Compound & Symmetry & System & Theory & Result & measured \\
\hline
GaAgTe2 & P-421m & - & DFT-PBE & volume per atom 27.0 Å³ per atom & GaAgTe2 (I-42d): volume = 29.51 Å³/atom (diffraction) \\
ordered Mg0.5Cd0.5Te & I-42d & uniaxial [001] strain of +1% & DFT-PBEsol & softest optical mode frequency at q = 0 (negative if unstable) 39.52 cm-1; average ε∞ 6.913; direction-averaged n(0) 2.629 & - \\
Cd3Se2Te & P3m1 & P3m1 ordered phase, 33% dissimilar pairs & DFT-r2SCAN & volume per atom 31.0 Å³ per atom & - \\
ordered Si0.5Ge0.5 & Fm-3m & at the lattice parameters of SiSn & RPBE & electronic density of states at the Fermi level N(EF) 0.577 states/eV per atom & - \\